Task: estimate the PBE result for tetragonal Sr2TiNbO6 in P4/mmm, tetragonal (-3% equibiaxial strain in (001)).
Answer: volume per atom 12.3 Å3/atom

Task: estimate the MEAM (force field) result for MnCoNi2 in Pmmm (-0.8% uniaxial strain along [100]).
Answer: volume per atom 11.3 Å3/atom

Q: What does PBE give for tetragonal ordered LaAg2Mg0.5Cd0.5 in P4/mmm, tetragonal?
A: The volume per atom is 24.0 Å3/atom.

Q: What does PBE give for Mg4GeSiO8 in P3m1?
A: The volume per atom is 11.3 Å3/atom.

Task: estimate the PBE result for tetragonal V5B2Si in I4/mcm, tetragonal ([110] axis strained uniaxially by +2%).
Answer: volume per atom 11.4 Å3/atom
In the lab, unstrained V5B2Si (I4/mcm) shows a volume of 11.38 Å³/atom (diffraction).

Q: What does MACE-MPA-0 (machine-learned potential) give for tetragonal CaPbZrTiO6 in P4mm, tetragonal?
A: The volume per atom is 13.8 Å3/atom.

Task: estimate the MACE-MPA-0 (machine-learned potential) result for IrAl5 in R-3c.
Answer: volume per atom 14.8 Å3/atom

Q: What does PET-OMat-S (machine-learned potential) give for monoclinic Na2CoSiO4 (sodium cobalt orthosilicate) in C2/m, monoclinic?
A: The volume per atom is 9.9 Å3/atom.